DFT results

formula & symmetry & observed & theory & result \\
\hline
As$_{2}$CsF$_{7}$ & C2/m, monoclinic & - & DFT-HSE06 & theoretical smallest valence-to-conduction band separation at the same k-point 6.23 eV \\
Cu$_{4}$Se$_{4}$Ti & P-42m, tetragonal & Cu4Se4Ti (cubic, sulvanite-related 2x2x2 superstructure, F-43c): smallest direct gap 1.31 eV (powder, diffuse reflectance) & DFT-PBE & theoretical smallest valence-to-conduction band separation at the same k-point 0.88 eV \\
Ba$_{3}$Cl$_{2}$Ga$_{2}$O$_{5}$ & I4/mmm, tetragonal & - & DFT-HSE06 & theoretical smallest valence-to-conduction band separation at the same k-point 3.22 eV \\
delafossite BCuO$_{2}$ & - & - & DFT-HSE06 & theoretical smallest valence-to-conduction band separation at the same k-point 3.28 eV \\
BaBi$_{3}$ClO$_{5}$ & Cm, monoclinic & - & DFT-HSE06 & theoretical smallest valence-to-conduction band separation at the same k-point 3.07 eV; density ρ 7.08 g cm⁻³; energy above the lowest-energy combination of other phases 117 meV atom⁻¹ \\
vanadyl molybdate & P4/n, tetragonal & optical gap 0.9 eV (direct allowed plot, lower of two edges, photoacoustic spectroscopy) & DFT-HSE06 & theoretical smallest valence-to-conduction band separation at the same k-point 3.10 eV \\
F$_{6}$LiPtRh & P-31c, trigonal & - & DFT-r2SCAN & theoretical smallest valence-to-conduction band separation at the same k-point 1.73 eV \\
AgCl$_{2}$Cs & Pa-3, cubic & - & DFT-r2SCAN & theoretical smallest valence-to-conduction band separation at the same k-point 3.96 eV \\
AuCsHfSSe$_{2}$ & Cmcm, orthorhombic & - & r2SCAN+rVV10 & theoretical smallest valence-to-conduction band separation at the same k-point 0.72 eV \\
Ni$_{3}$O$_{6}$Sr$_{2}$ & R-3c, rhombohedral & - & r2SCAN+U & theoretical smallest valence-to-conduction band separation at the same k-point 1.41 eV \\
F$_{2}$LiLuO & P4/nmm, tetragonal & - & DFT-HSE06 & theoretical smallest valence-to-conduction band separation at the same k-point 6.57 eV \\
Ba$_{2}$CoO$_{6}$Sb & I4/mmm, tetragonal & - & r2SCAN+U & theoretical smallest valence-to-conduction band separation at the same k-point 1.51 eV \\
Li$_{5}$MnN$_{4}$ & P-42m, tetragonal & - & DFT-r2SCAN & theoretical smallest valence-to-conduction band separation at the same k-point 1.27 eV \\
Ag5Hg2Cl9 & I4/mmm & - & DFT-HSE06 & theoretical smallest valence-to-conduction band separation at the same k-point 1.60 eV \\
Li2HfSe2S & Immm & - & DFT-HSE06 & theoretical smallest valence-to-conduction band separation at the same k-point 1.99 eV; density ρ 5.43 g cm⁻³ \\
Na2TlVO4 & I-42m & - & DFT-HSE06 & theoretical smallest valence-to-conduction band separation at the same k-point 4.40 eV \\